Computed values

rock-salt LiCl, neutral Li interstitial (Li$_{i}$), 54-atom cell, Li-rich | DFT-PBE | ΔE$_{f}$: 3.15 eV
SnGeSe$_{2}$ (Pmc2$_{1}$, #26), freestanding sheet, 2 layers | DFT (LDA) (remark: doubtful) | ionisation energy: 5.01 eV
Al1 Li1 Se2 (I-42d) | RPBE | enthalpy of formation: -1.06 eV per atom
AlInSc$_{2}$O$_{6}$ (Cm, #8) | DFT-PBEsol | average volume per atom: 11.1 Å³ per atom
Cu3In2AlO6 (C2/m) | DFT-PBEsol | Debye temperature derived from elastic moduli: 403.3 K
GaAlO$_{3}$ (R$\bar{3}$, #148), (11$\bar{2}$0) surface plane, 7.4 Å film | revPBE+D3(BJ) (remark: doubtful: it includes the strain energy of another functional's geometry) | surface energy γ: 2.10 J/m²
Pt$_{5}$Au$_{3}$ (I4/mmm, #139), neutral missing Pt atom (v$_{Pt}$) (next to 4 Au and 8 Pt), 32-atom cell, Au-rich | PET-MAD-S 1.6 (machine-learned potential) | ΔE$_{f}$: 1.40 eV
fcc Pt | DFT-r2SCAN | average volume per atom: 15.3 Å³ per atom [observed: volume = 15.09 Å³/atom (diffraction)]
MgZnO$_{2}$ (P3m1, #156), La incorporated on the Mg sublattice (La$_{Mg}$) (site 2 of 2), 25% La | DFT-PBEsol (remark: doubtful) | total spin magnetic moment of the cell: 0.470 μ_B | highest spin magnetic moment among all atomic sites: 0.187 μ_B
LuAu$_{2}$In (Fm$\bar{3}$m, #225), Pb incorporated on the In sublattice (Pb$_{In}$), 1 in 8 | WC | average DOS within approximately ±0.4 eV of the Fermi level: 0.366 states/eV per atom
VCoSi (Pnma), (100) surface, 11.8 Å film | DFT-PBEsol | average DOS within approximately ±0.2 eV of the Fermi level: 0.730 states/eV per atom
Mg$_{2}$Sn (P$\bar{6}$2m, #189) | DFT-r2SCAN | average DOS within approximately ±0.4 eV of the Fermi level: 0.404 states/eV per atom
La$_{2}$ScS$_{3}$ (Immm, #71) | DFT-PBE | average volume per atom: 23.0 Å³ per atom
RhAl$_{2}$ (P4/mmm, #123), neutral N interstitial (N$_{i}$), 24-atom cell | DFT-r2SCAN | average DOS within approximately ±0.4 eV of the Fermi level: 0.272 states/eV per atom
Nb$_{2}$W$_{2}$Mo (C2/m, #12) | PET-MAD-S 1.6 (machine-learned potential) | G$_{Hill}$: 77.38 GPa | VRH-averaged elastic modulus E: 202.0 GPa
SnSi (P6$_{3}$mc, #186) | LAK | enthalpy of formation: 0.20 eV per atom
L12 Ni3Mn (Pm-3m), (111) surface, 8.1 Å film | DFT-PBEsol | magnetic moment: 1.28 μB per atom
orthorhombic PtSi, (010) surface plane, 5.4 Å film | DFT (LDA) | work function φ: 4.98 eV [observed: PtSi (Pnma): work function = 5.4 eV (approximate mid-value of reported values)]
HfZrTi$_{2}$O$_{8}$ (I$\bar{4}$, #82), neutral missing Ti atom (v$_{Ti}$) (site 1 of 2), 24-atom cell, from the pure elements | DFT-PBE | ΔE$_{f}$: 14.76 eV
V$_{2}$HfTa$_{2}$C$_{5}$ (Immm, #71), (010) surface plane, 8.8 Å film | PET-OMAD-S (machine-learned potential) | surface energy γ: 1.45 J/m²
CdInAlO$_{4}$ (Imma, #74), Ga incorporated on the Cd sublattice (Ga$_{Cd}$), 1 in 4 | PET-MAD-S 1.6 (machine-learned potential) | substitutional energy: -0.47 eV
CoAg (P$\bar{6}$m2, #187) | DFT-PBEsol | enthalpy of formation: 0.47 eV per atom
TiSn$_{2}$S$_{3}$Se$_{3}$ (P3m1, #156), neutral missing Se atom (v$_{Se}$) (site 3 of 3), 36-atom cell, from the pure elements | PBE+D3(BJ) | ΔE$_{f}$: 1.31 eV
SnSi$_{3}$Ge$_{4}$ (Cm, #8), B incorporated on the Si sublattice (B$_{Si}$) (site 1 of 3), 1 in 12 | DFT-PBEsol | average DOS within approximately ±0.4 eV of the Fermi level: 0.110 states/eV per atom